First-principles data

When the (010) facet of ordered TlCl0.6Br0.4 (space group #12) (thickness t = 6.6 Å) is calculated with r2SCAN, the ionization energy is 5.8 eV.

When a Sb-on-Nb substitution (next to 3 C and 3 N) in CMoN2Nb2 (space group #156) (substitution level 1/8) is calculated with r2SCAN, the density of states within about 0.4 eV of the Fermi level is 0.116 states/eV per atom.

We ran HSE06 on C substituting for B in La2Pd6B (space group R-3m) (1 in 4) and found that its density of states within about 0.4 eV of the Fermi level is 0.254 states/eV per atom.

When a Li-on-Ru substitution in B20 GeRu (space group #198) (dopant: Li, 25%) is calculated with HSE06, the theoretical widest gap near the Fermi level is 0.426 eV and the theoretical gap between filled and empty levels is 0.000 eV. In experiments on undoped GeRu (B20 cubic, P213), the band gap is 0.15 eV (ceramic, electrical resistivity).

We ran PET-OMat-S (machine-learned potential) on a Sb-on-Se substitution (site 3 of 4) in GeLi2Se4Zn (space group #7) (substitution level 1/16) and found that its substitution energy is 2.3 eV.

We ran HSE06 on a B-on-N substitution (site 4 of 4) in N7Nb4Ta3 (space group #139) (dopant: B, 7.14%) and found that its density of states within about 0.4 eV of the Fermi level is 0.319 states/eV per atom.

We ran HISS on the (100) surface of Al3PAs2 (space group C2) (5.9 Å film) (remark: doubtful: it includes the strain energy of another functional's geometry) and found that its surface energy is 1.0 J/m2.

We ran r2SCAN+SOC on a Ga-on-Al substitution (site 1 of 3) in Al4Au3SnY2 (space group #21) (substitution level 1/12) and found that its density of states within about 0.4 eV of the Fermi level is 0.292 states/eV per atom.

When the (10-10) surface of Sc3AgAl3Ge2 (space group P-62m) (11.7 Å film) is calculated with HSE06 (remark: doubtful: it includes the strain energy of another functional's geometry), the surface energy is 1.2 J/m2.

When a sheet of ZrMo2Se4Te2 (space group Cm) (1 layer) is calculated with LDA (remark: doubtful), the electron affinity is 5.2 eV.

When an Ag-on-Cu substitution in Ba2CuHgO4 (space group #123) (substitution level 1/4) is calculated with PBEsol, the substitution energy is 1.3 eV.

We ran PBEsol on a Pb-on-Ti substitution in C15 Co2Ti (space group #227) (substitution level 1/8) and found that its density of states within about 0.4 eV of the Fermi level is 1.407 states/eV per atom.

When a Hg-on-Al substitution in Al2IrO6 (space group #136) (substitution level 1/8) is calculated with PBEsol, the substitution energy is 8.6 eV.

We ran PBEsol on B6NbSc2 (space group #191) and found that its volume is 9 Å³/atom.

When a P-on-S substitution (next to 3 Pt) in a sheet of Pt3S2Se6V (substitution level 1/6) is calculated with PBEsol, the net spin moment of the cell is 1.903 μB and the largest spin moment on one atom is 0.855 μB.

When the (100) surface of SrRhGa3 (space group I4mm) (8.7 Å film) is calculated with HSE06, the density of states within about 0.2 eV of the Fermi level is 0.464 states/eV per atom.

When CrFrSe2 (space group #166) is calculated with OFR2, the hole mass (harmonic mean over directions) is 1.181 m_e and the largest spin moment on one atom is 3.125 μB.

When the (10-10) surface of BaPdO3 (space group P63mc) (4.9 Å film) is calculated with HISS (remark: doubtful: it includes the strain energy of another functional's geometry), the surface energy is 0.5 J/m2.

When N2Nb3 (space group #167) is calculated with PET-MAD-S 1.6 (machine-learned potential), the shear modulus (Hill average) is 110.5 GPa, the Young's modulus (Hill average) is 285.1 GPa, the elastic constant C11 is 353.3 GPa, the elastic constant C12 is 136.6 GPa, the elastic constant C13 is 180.6 GPa and the elastic constant C33 is 334.7 GPa.

We ran r2SCAN+D4 on the (11-20) surface of Cd2Zn3S2Se3 (space group R3m) (8.0 Å film) and found that its electron affinity is 3.8 eV.

We ran LDA on the (100) facet of ClMnO3Sr2 (space group #129) (thickness t = 7.7 Å) (remark: doubtful: it includes the strain energy of another functional's geometry) and found that its surface energy is 1.0 J/m2.

We ran mBEEF on a neutral missing Ir atom in Fe6GaIr (space group #166) (32-atom supercell, elemental reference states) (remark: doubtful: it includes the strain energy of another functional's geometry) and found that its formation energy is 2.5 eV.

When ordered CdS0.75Se0.25 (space group #31) is calculated with HSEsol, the theoretical widest gap near the Fermi level is 1.865 eV and the theoretical gap between filled and empty levels is 1.865 eV.

We ran HISS on ordered Hf0.5Zr0.5AsS (space group #44) and found that its theoretical band gap is 0.0 eV.